Ba3Mg4O7 (Immm) by HSE06 hybrid DFT => theoretical energy gap 0.00 eV
Pt2Pd2In intermetallic (Immm, No. 71) by r2SCAN-L => density of states within about 0.2 eV of the Fermi energy 0.799 states/eV per atom
NaBiS2 (R-3m), on the lattice of NaDyS2 by DFT (PBEsol) => lowest zone-center optical phonon frequency (negative if imaginary) 104.8 cm⁻¹
Nb4TeSe (Imma) by LDA (VWN) (remark: doubtful: it includes the strain energy of another functional's geometry) => E_mix (ref. Nb2Se and Nb2Te, both P4/nmm) -1.491 meV atom⁻¹
Ba2ReH7 (Cm) by WC (remark: doubtful: it includes the strain energy of another functional's geometry) => formation energy -0.46 eV per atom
PbGe3 (R-3m) by DFT (PBEsol) => formation energy 0.18 eV per atom
K2MgCdAs2 (P-4m2) by HSE06 hybrid DFT => theoretical E_g^dir 1.308 eV
trigonal BaSi2, +2.4% strain applied along the [0001] axis by OFR2 => theoretical energy gap 0.00 eV; vs expt.: unstrained BaSi2 (orthorhombic, BaSi2 type, Pnma): band gap 1.3 eV (300 K, indirect; one of two listed values)
Cd2HgZnS4 (cadmium mercury zinc sulfide) (Pmm2, No. 25) by r2SCAN0+SOC => theoretical E_g^dir 2.666 eV
TiHfCAs (P-6m2) by DFT (PBEsol) => intrinsic resistivity at 300 K 46.3 μΩ·cm
LiZrIrPb intermetallic (F-43m, No. 216), at the lattice parameters of LiZrIrSn by DFT-LDA => theoretical E_g^dir 1.953 eV
CsBeAs (cesium beryllium arsenide) (P4/nmm, No. 129) by DD-RSH-CAM+SOC => theoretical E_g^dir 1.282 eV
Bi3SbO2Se4 (Cm, No. 8) by evGW@r2SCAN => theoretical E_g^dir 1.774 eV
La3YO8 (lanthanum yttrium oxide) (Cm, No. 8), at the lattice parameters of YLu3O8 by SOGGA11-X => theoretical E_g^dir 7.746 eV
LiNO2 (Imm2, No. 44) by HSE06 hybrid DFT => formation energy -0.89 eV per atom; vs expt.: LiNO2 (phase not stated): formation enthalpy -372.4 kJ/mol, or -0.9649 eV/atom (298 K)
Ca2In3GaTe8 (calcium indium gallium telluride) (Pm, No. 6), ε_biax = +2.4% in the (010) plane by DFT (PBEsol) => theoretical energy gap 0.66 eV
Nb2Ru (C2/m) by MACE-MPA-0 (machine-learned potential) => atomic volume 16.6 Å³/atom
SrCaBr4 (P2/m) by rVV10 => atomic volume 34.3 Å³/atom
Ti2Li intermetallic (I4/mmm, No. 139), at the lattice parameters of Ti2Ag by r2SCAN+SOC => density of states within about 0.2 eV of the Fermi energy 0.637 states/eV per atom, Fermi velocity averaged over the Fermi surface 3.447 10⁵ m/s
BaMg2Se2S (Imm2, No. 44) by r2SCAN meta-GGA => maximum phonon frequency at Γ (simulation cell) 310.0 cm⁻¹, E_mix (ref. BaMg2S3 and BaMg2Se3, both Immm) 1.286 meV atom⁻¹
AlBAs2 (P-4m2, No. 115) by DFT (PBEsol) => theoretical E_g^dir 0.579 eV
Rh7Al intermetallic (Fm-3m, No. 225) by DFT (PBEsol) => atomic volume 13.5 Å³/atom
KAgB2O4 (Cm, No. 8) by DFT-LDA (remark: doubtful: it includes the strain energy of another functional's geometry) => E_mix (ref. AgBO2 and KBO2, both C2/m) 54.62 meV atom⁻¹
TiWVC3 (titanium tungsten vanadium carbide) (P3m1, No. 156), ε_biax = -1% in the (10-10) plane by r2SCAN meta-GGA => lowest zone-center optical phonon frequency (negative if imaginary) 110.4 cm⁻¹
LiAcPb2Se4 (I4/mmm) by SevenNet-l3i5 (machine-learned potential) => elastic stiffness constant C44 14.10 GPa, isotropic Poisson ratio (VRH) 0.271, longitudinal sound velocity v_l (polycrystalline) 3.130 km s⁻¹, polycrystalline shear wave velocity 1.756 km s⁻¹, θ_D from elastic constants 188.9 K
CsDyS2 (cesium dysprosium sulfide) (P6_3/mmc, No. 194) by MS-B86bl => net magnetization 1.25 Bohr magnetons per atom
Ta3ZrW2 intermetallic (P4/mmm, No. 123), +2% strain applied along the [001] axis by WC => density of states within about 0.2 eV of the Fermi energy 0.974 states/eV per atom
body-centered cubic Nb, +0.75% strain applied along the [001] axis by r2SCAN meta-GGA => atomic volume 18.0 Å³/atom; vs expt.: unstrained Nb (Im-3m): volume 18.56 Å³/atom (diffraction)
MgCu2SiS2TeSe (P1, No. 1) by r2SCAN meta-GGA => ρ 4.353 g cm⁻³, nearest-neighbor distance averaged over all atoms 2.295 Å, unit-cell edge length a 5.645 Å, b 5.661 Å, unit cell dimension c 6.617 Å, average distance between Se and its 4 nearest neighbours 2.458 Å
RbCN (Pmmn, No. 59) by HSE06+BSE => exciton binding energy (lowest direct state) 3.328 eV, first bright exciton energy E_X 3.814 eV, index of refraction at 589 nm (excitons included) 1.538
Mg2BiN (magnesium bismuth nitride) (R-3m, No. 166) by PET-OMat-S (machine-learned potential) => K_0 69 GPa
Cu3O (copper oxide) (P-31m, No. 162) by HSE06 hybrid DFT => formation energy -0.19 eV per atom